Calculated properties

Compound; Space group; System; Method; Remark; Result; experiment
monoclinic La2Sc3GaN6 (lanthanum scandium gallium nitride); Pm; same cell size and shape as Y2Sc3GaN6; HSE06 hybrid DFT; -; calculated band gap 0.79 eV; -
ilmenite-type ZnGeO3; R-3; +1.5% shear strain between [1-100] and [0001]; r2SCAN meta-GGA; -; calculated band gap 3.11 eV; -
triclinic As2SnTeSe4; P1; -; r2SCAN meta-GGA; -; formation energy -0.15 eV/atom; -
Mo2Al3; I4/mmm; at 3 GPa; HSE06 hybrid DFT; -; calculated band gap 0.00 eV; -
trigonal SnPbMg2Se2Te2; P3m1; (0001) in-plane biaxial strain of -3%, no out-of-plane cell relaxation; TASK; -; calculated smallest direct gap 2.802 eV; -
tetragonal Mg5RhCu intermetallic; P4/mmm; -; DFT-LDA; -; volume 18.0 Å³/atom; -
C14H22CuN4; P-1; at 1 GPa; r²SCAN+D3(BJ); doubtful; hole mass (harmonic mean over directions) 6.136 m_e; -
rhombohedral ZnAl2Se4 (zinc aluminum selenide); R3m; -; r²SCAN+D3(BJ); -; volume 22.6 Å³/atom; ZnAl2Se4 (I-4): volume 23.58 Å³/atom (diffraction)
Sn3PtS7Te; R3m; +3% uniaxial strain along [0001]; DFT (PBEsol); -; volume 24.2 Å³/atom; -
monoclinic HfTa2Se4 (hafnium tantalum selenide); C2/m; -; BEEF-vdW; -; density of states within about 0.2 eV of the Fermi level 0.636 states/eV per atom; -
orthorhombic BiPTe; Pnma; -; PET-MAD-S 1.6 (machine-learned potential); without LO-TO splitting; highest zone-center phonon 341 cm-1; -
tetragonal TiCr2Ag9 intermetallic; P4/mmm; same cell size and shape as TiCr2Pt9; PBEsol+DMFT; -; "largest lasting moment of a d shell in the paramagnet 4.498 μB; largest instantaneous moment of a d shell 4.556 μB"; -
trigonal BaSrLi2Sb2 (barium strontium lithium antimonide); P-3m1; -; r2SCAN meta-GGA; -; volume 30.1 Å³/atom; -
KPbTa2O6; Fm-3m; +2% uniaxial strain along [110]; SevenNet-0 (machine-learned potential); -; "energy relative to the unstrained cell 3.203 meV/atom; uniaxial stress, positive in tension 3.859 GPa"; -
CsVI6; F-43m; -; PET-OMat-S (machine-learned potential); -; formation energy -0.72 eV/atom; -
trigonal Mo2CrNbN4 (molybdenum chromium niobium nitride); P-3m1; -; HSE06 hybrid DFT; -; lowest optical phonon at the zone centre (negative if imaginary) 137.0 cm⁻¹; -